Simulation summary

Calculations on TlSnSbBr6 (space group P312, no. 149) (-1.2% biaxial strain in the (0001) plane) with DFT-PBEsol yield an energy relative to the unstrained cell of 0.738 meV/atom and a mean in-plane stress, positive in tension of -0.256 GPa.

Calculations on CaTiIrAl (space group P4/nmm, no. 129) with DFT-r2SCAN yield a density of 7.353 g/cm³ and a mean distance to the nearest neighbour of 2.750 Å.

Calculations on Mn2CuNiSe4 (space group P-42m, no. 111) with MACE-MPA-0 (machine-learned potential) yield a volume of 22.0 Å³/atom.

With DFT (LDA), we obtain for β-gallium sesquioxide (space group C2/m, no. 12) a volume of 10.4 Å³/atom. In experiments on it, the volume is 10.44 Å³/atom (273 K, diffraction).

Calculations on carbon dioxide phase I (at 2 GPa) with HSE06+D3 yield a calculated band gap of 8.79 eV.

Calculations on PtMo2Si2 (space group C2/m) with PET-OMat-S (machine-learned potential) yield a volume of 14.8 Å³/atom.

Calculations on CdMg4O5 (space group I4/mmm, no. 139) with MS0 (remark: doubtful: it includes the strain energy of another functional's geometry) yield a formation energy of -2.46 eV/atom.

Calculations on Hf2SnGeO8 (space group I-4m2, no. 119) (+1.5% shear strain between [110] and [001]) with DFT-r2SCAN (remark: doubtful) yield a hole mass (harmonic mean over directions) of 1.557 m_e.

With HSE06@PBE, we obtain for W3MoO12 (space group Pmm2, no. 25) (+1% biaxial strain in the (010) plane, other dimensions held) a calculated band gap of 1.98 eV.

With DFT (LDA), we obtain for Fe3As (space group Pm-3n, no. 223) a density of states within about 0.2 eV of the Fermi level of 0.674 states/eV per atom, a spin polarisation near the Fermi level of -32.01 % and a largest spin moment on one atom of 2.193 μB.

With DFT-PBEsol, we obtain for LaTaN2O (space group Fmmm, no. 69) (+0.75% biaxial strain in the (001) plane) an electron effective mass of 0.34 m_e.

With DFT-HSE06, we obtain for NbMo2Ge2Si4 (space group Fmm2, no. 42) a calculated band gap of 0.00 eV.